formula, space group, system, experiment, method, remark, result
PbSb₂SrZn, Cmc2₁, on the lattice of SrSnZnSb2, -, r²SCAN, -, ⟨d_NN⟩ 2.941 angstrom; avg. NN distance at the Pb site (14 neighbors) 3.505 angstrom
Ga5N4P, I-4m2, +0.5% biaxial strain in the (001) plane, -, GGA-PBEsol, -, mean density of states in a window of roughly ±0.2 eV centred on E_F 0.048 states/eV per atom; strain energy 0.335 meV atom⁻¹; average in-plane stress (σ_xx + σ_yy)/2 (tensile > 0) 0.999 GPa
Hg₂S₃Sn₄Te₃, Pm, -, -, r²SCAN, -, harmonic average of the effective mass of holes over crystal directions 0.390 m0
Sn2Se3, C2/c, on the lattice of Pb2Se3, -, GGA-PBEsol, -, calculated bandgap 0.00 eV
C₆H₆S₄, P2₁, -, -, RS-DDH, -, calculated direct band gap 3.226 eV
Ge₄NiPt₄Ru, Amm2, -, -, r²SCAN, -, mean density of states in a window of roughly ±0.2 eV centred on E_F 0.493 states/eV per atom; Hill-averaged shear modulus G_H 59.68 GPa; polycrystalline Young's modulus (Hill) 161.5 GPa; ν_H 0.353; longitudinal wave velocity of the polycrystalline aggregate 4.454 km s⁻¹; transverse acoustic velocity v_T in polycrystalline form 2.123 km s⁻¹
O₈S₂TlV, C2/m, -, -, PET-OMat-S (machine-learned potential), -, lowest zone-center optical phonon frequency (negative if imaginary) 30.15 cm⁻¹
NiSeS, P213, -, -, LDA, -, mean density of states in a window of roughly ±0.4 eV centred on E_F 0.611 states/eV per atom
C6H4N2O4, P21/c, at 3 GPa, -, rVV10, -, calculated direct band gap 2.059 eV
Ca₃F₂Fe₂O₅, I4/mmm, -, -, PBEsol+DMFT, -, highest long-lived on-site d-electron moment in the paramagnetic (PM) phase 4.607 Bohr magnetons; largest instantaneous d-electron local moment 4.641 Bohr magnetons
B20 manganese monogermanide, -, -2% biaxial strain in the (111) plane, "unstrained MnGe (B20, P213): saturation moment per atom = 0.95 μB (in a saturating field, 5 K, approximate; field-induced technical saturation above about 13 T, helimagnet, magnetization curves)", r²SCAN, -, net spin moment 1.20 μB/atom
C₁₆H₆S₆, C2/c, at 2 GPa, -, mTASK, -, calculated direct band gap 1.958 eV
CMoSc, P3m1, -, -, PET-OMat-S (machine-learned potential), without LO-TO splitting, highest-frequency Γ mode without LO–TO splitting 580 cm⁻¹
Ir₂Mo₅VZr₄, Amm2, +3.6% shear strain between [100] and [001], -, vdW-DF-cx, -, mean density of states in a window of roughly ±0.4 eV centred on E_F 0.841 states/eV per atom
C₁₄H₈ClNO₂, P2₁2₁2₁, at 1.5 GPa, "C14H8ClNO2 (P212121) at ambient pressure: volume = 10.99 Å³/atom (294 K, diffraction)", HSE06+D3(BJ), doubtful: the cell isn't fully relaxed, V/N 9.6 Å3/atom
HLi₂PS₄, P1, -1% uniaxial strain along [100], -, PET-MAD-S 1.6+D3(BJ) (machine-learned potential), -, V/N 18.2 Å3/atom